Calculated properties

r2SCAN shifted to the HSE06 gap run on Bi3AgO4Cl2 [Amm2, orthorhombic] finished: n_a(589 nm) = 2.33, index of refraction along b at a wavelength of 589 nm = 2.33, real part of the refractive index for E ∥ c at 589 nm = 2.22
r2SCAN+rVV10 shifted to the HSE06 gap run on SnNpHgBr6 [P312, trigonal] finished: refractive index at 589 nm (E ⊥ c) = 2.22, real part of the refractive index for E ∥ c at 589 nm = 2.05
r2SCAN shifted to the HSE06 gap run on yttrium digermanate [P-1, triclinic] finished: principal index of refraction at λ = 589 nm with vibration direction 39° from c = 1.85, 589 nm refractive index along an indicatrix axis inclined at 27° to b = 1.86, refractive index at 589 nm in a direction 35° from the a axis = 1.87
r2SCAN+rVV10 shifted to the HSE06 gap run on C12H8FeN2 [P2_1/m, monoclinic] finished: index of refraction along b at a wavelength of 589 nm = 1.81, principal index of refraction at λ = 589 nm with vibration direction 56° from c = 1.84, refractive index at 589 nm in a direction 34° from the a axis = 1.95
r2SCAN shifted to the HSE06 gap run on NdLiOSe [P4/nmm, tetragonal] finished: refractive index at 589 nm (E ⊥ c) = 2.37, real part of the refractive index for E ∥ c at 589 nm = 2.27
r2SCAN+U shifted to the HSE06 gap run on VSr2O4 [Pna2_1, orthorhombic] finished: n_a(589 nm) = 1.95, index of refraction along b at a wavelength of 589 nm = 1.95, real part of the refractive index for E ∥ c at 589 nm = 1.94
r2SCAN+rVV10 shifted to the HSE06 gap run on AlCl3·6H2O [R-3c, rhombohedral] finished: refractive index at 589 nm (E ⊥ c) = 1.59, real part of the refractive index for E ∥ c at 589 nm = 1.53 [observed: refractive index = 1.56 (powder, at 589 nm, in the basal plane, grain immersion in white light), refractive index = 1.507 (at 589 nm, along c, 298 K)]
r2SCAN shifted to the HSE06 gap run on indium oxide fluoride [Pbcm, orthorhombic] finished: n_a(589 nm) = 1.81, index of refraction along b at a wavelength of 589 nm = 1.89, real part of the refractive index for E ∥ c at 589 nm = 1.84
r2SCAN+rVV10 shifted to the HSE06 gap run on TcTl3F7 [Cm, monoclinic] finished: refractive index along a* (λ = 589 nm) = 1.81, index of refraction along b at a wavelength of 589 nm = 1.86, real part of the refractive index for E ∥ c at 589 nm = 1.89
r2SCAN+rVV10 shifted to the HSE06 gap run on C12H12N2O5 [P-1, triclinic] finished: 589 nm refractive index along an indicatrix axis inclined at 45° to b = 1.51, refractive index at 589 nm in a direction 37° from the a axis = 1.92, principal index of refraction at λ = 589 nm with vibration direction 19° from c = 2.08
r2SCAN shifted to the HSE06 gap run on Tl3Bi(AsO4)2 [P-3m1] finished: refractive index at 589 nm (E ⊥ c) = 2.16, real part of the refractive index for E ∥ c at 589 nm = 2.22
r2SCAN+U shifted to the HSE06 gap run on Na2AgNiF6 [P21/c] finished: n(589 nm) nearly ⊥ ab = 1.75, refractive index at 589 nm in a direction 5° from the a axis = 2.61, index of refraction along b at a wavelength of 589 nm = 2.67
r2SCAN+rVV10 shifted to the HSE06 gap run on C8H8N2S [P-1, triclinic] finished: 589 nm refractive index along an indicatrix axis inclined at 29° to b = 1.60, refractive index at 589 nm in a direction 47° from the a axis = 1.99, principal index of refraction at λ = 589 nm with vibration direction 43° from c = 2.43
r2SCAN shifted to the HSE06 gap run on RhZn2F8 [C2/m, monoclinic] finished: principal index of refraction at λ = 589 nm with vibration direction 40° from c = 1.79, refractive index at 589 nm in a direction 38° from the a axis = 1.93, index of refraction along b at a wavelength of 589 nm = 1.96
r2SCAN+rVV10 shifted to the HSE06 gap run on InSbSe3 [Cmc2_1, orthorhombic] finished: n_a(589 nm) = 3.66, index of refraction along b at a wavelength of 589 nm = 4.22, real part of the refractive index for E ∥ c at 589 nm = 3.51
r2SCAN+rVV10 shifted to the HSE06 gap run on SrBr2·2H2O [C2/m, monoclinic] finished: index of refraction along b at a wavelength of 589 nm = 1.60, refractive index at 589 nm in a direction 39° from the a axis = 1.61, principal index of refraction at λ = 589 nm with vibration direction 47° from c = 1.69